DFT-PBEsol predicts that Co3Pt2PdNi2 (Pmmm) has a volume of 12.2 Å^3/atom.
DFT-PBEsol gives Nb2VMo (P4/mmm) (remark: without LO-TO splitting) a top zone-centre optical mode of 267 cm-1.
DFT-r2SCAN gives Mn3Ir (Pm-3m) (remark: doubtful) a density of states within about 0.2 eV of the Fermi energy of 0.905 states/eV per atom.
DFT-PBEsol predicts that trigonal Ti$_6$O (P$\bar{3}$1m, no. 162) (uniaxial strain ε = +2% along [0001]) has a density of states within about 0.2 eV of the Fermi energy of 0.787 states/eV per atom, an E$_{strain}$ of 4.394 meV/atom and a σ$_{uniaxial}$ (tensile > 0) of 4.513 GPa.
DFT-r2SCAN gives Mo3W3Si2 (R32) (-1% biaxial strain in the (0001) plane) a lattice parameter a of 6.859 Å, a length of lattice vector c of 8.560 Å, a density of 12.79 g/cc, a mean nearest-neighbour distance of 2.509 Å, a minimum distance from W to its nearest neighbors of 2.441 Å and a maximum first-shell bond length around tungsten of 3.024 Å.
DFT (LDA) predicts that monoclinic InAg$_2$Ni$_3$ (C2, no. 5) (under an applied pressure of 5 GPa) has a density of states within about 0.2 eV of the Fermi energy of 0.765 states/eV per atom.
DFT-r2SCAN gives wolframite-type VFeO$_4$ (P2/c, no. 13) a magnetization M of 0.83 μ_B/atom.
DFT-HSE06 gives Cu2ZnZrSe4 (Aem2) a calculated energy band gap of 0.51 eV.
EAM (force field) gives AgCu7 (R-3m) a VRH shear modulus G of 27.45 GPa, an E$_{VRH}$ of 76.51 GPa, a second-order elastic constant C$_{11}$ of 156.1 GPa, a second-order elastic constant C$_{12}$ of 93.97 GPa, a second-order elastic constant C$_{13}$ of 89.20 GPa and a second-order elastic constant C$_{33}$ of 236.1 GPa.
MACE-MPA-0 (machine-learned potential) predicts that orthorhombic Sc$_2$LaSi$_4$ (Immm, no. 71) (-1.5% isotropic strain within the (001) plane) has a volume of 19.1 Å^3/atom.
DFT-HSE06 predicts that tetragonal InCu$_2$Y$_2$ (P4/mbm, no. 127) has a volume of 21.5 Å^3/atom.
DFT (LDA) predicts that Pb6SSe3Te2 (P3m1) has an electron effective mass m* of 0.12 m_e.
DFT-PBEsol predicts that tetragonal Cs$_2$SCl$_4$Br$_2$ (I4/mmm, no. 139) has a volume of 30.3 Å^3/atom.
DFT-PBEsol predicts that orthorhombic NiPt$_4$Fe$_5$ (Pmmm, no. 47) (+1.2% isotropic strain within the (001) plane) has a lattice parameter a of 2.695 Å, a unit cell dimension b of 3.720 Å, a length of lattice vector c of 13.14 Å, a density of 14.10 g/cc, a mean nearest-neighbour distance of 2.568 Å and a minimum distance from Ni to its nearest neighbors of 2.524 Å.
AM05 gives cubic CaSiO$_3$ perovskite (-2.25% biaxial strain parallel to (001), zero out-of-plane strain) an electron effective mass m* of 0.41 m_e.
RPA@r²SCAN predicts that tetragonal AgPdNb (I4mm, no. 107) has a ΔH$_f$ of -0.03 eV atom⁻¹.
DFT-PBEsol gives CaBeNH (P3m1) a volume of 10.0 Å^3/atom.
SevenNet-l3i5+D3(BJ) (machine-learned potential) predicts that C4H16Cl4FeN2 (P21/c) (at 1 GPa) has a wavenumber of the lowest-lying optical phonon at the Brillouin zone centre (negative if imaginary) of 42.78 cm-1.
r²SCAN+rVV10 gives monoclinic Bi$_3$InSTe$_5$ (Cm, no. 8) a ΔH$_f$ of -0.32 eV atom⁻¹.
r²SCAN+D3(BJ) predicts that Pt2Ta2SSe7 (P3m1) has a volume of 21.9 Å^3/atom.
MACE-MPA-0 (machine-learned potential) predicts that hexagonal Au$_3$Co$_2$Ti$_3$ (P$\bar{6}$2m, no. 189) has an incompressibility of 154 GPa.
DFT-PBEsol predicts that orthorhombic GaCe (Cmcm, no. 63) (+2% biaxial strain parallel to (001), zero out-of-plane strain) has a magnetization M of 0.48 μ_B/atom.
GFN1-xTB (tight binding) gives alpha-Si$_3$N$_4$ (P31c, no. 159) (under +1.8% shear between [0001] and [11$\bar{2}$0]) a calculated min. direct gap of 4.798 eV. In the lab, unstrained Si3N4 (P31c) shows an optical gap of 5.6 eV (powder, diffuse reflectance edge).
DFT-HSE06 predicts that rhombohedral TaAuBr$_6$ (R$\bar{3}$, no. 148) (under an applied pressure of 2 GPa) has a relative volume variation of -8.616 %.
PET-OMat-S+D3(BJ) (machine-learned potential) gives tetragonal MgLi₂SiTe₄ (I-42m) a ΔH$_f$ of -0.59 eV atom⁻¹.
DFT-PBEsol gives tetragonal LaKTe$_4$ (P4/nbm, no. 125) a density of 5.454 g/cc, a mean nearest-neighbour distance of 3.023 Å, a lattice parameter a of 6.869 Å, a length of lattice vector c of 8.884 Å and an average distance from the La site to its 8 nearest neighbors of 3.279 Å.
DFT-r2SCAN gives monoclinic Al$_2$Zn$_2$Ti$_2$Hf (C2/m, no. 12) a density of states within about 0.4 eV of the Fermi energy of 0.694 states/eV per atom and an energy relative to the Cmmm ordering of 1.081 meV/atom.
DFT-PBEsol gives tetragonal PdTa$_2$Sb$_3$ (P$\bar{4}$m2, no. 115) a volume of 19.9 Å^3/atom.
SCAN predicts that tetragonal Ta$_2$P (I4/mcm, no. 140) (remark: doubtful: it includes the strain energy of another functional's geometry) has a ΔH$_f$ of -0.63 eV atom⁻¹.
DFT-PBEsol gives trigonal Fe$_2$SrSe$_6$ (P$\bar{3}$1m, no. 162) (remark: doubtful: the cell's symmetry or starting geometry may have kept it from a lower structure) a lattice parameter a of 6.495 Å, a length of lattice vector c of 5.551 Å, a density of 5.513 g/cc, a mean nearest-neighbour distance of 2.437 Å, a minimum distance from Fe to its nearest neighbors of 2.349 Å and a maximum first-shell bond length around iron of 2.349 Å.
DFT-r2SCAN gives ThTlLiSe3 (Cmcm) a ΔH$_f$ of -1.51 eV atom⁻¹.
DFT-PBEsol predicts that tetragonal AlCuCo$_2$ (P4/mmm, no. 123) has a ΔH$_f$ of -0.15 eV atom⁻¹.